DFT results

In the lab, FeO3Sc (R3c) shows an ordered moment of 3.71 μB (for Fe, 5 K, neutron powder diffraction).
Q: What does AM05 give for FeO3Sc (space group Amm2) (remark: not the ground state)?
A: The density of states within about 0.2 eV of the Fermi level is 0.356 states/eV per atom, the spin polarisation near the Fermi level is -42.63 % and the largest spin moment on one atom is 3.732 μB.

Q: What does TASK give for SrCaHf2N4 (space group P4mm) (-0.8% biaxial strain in the (001) plane)?
A: The theoretical smallest direct gap is 2.661 eV.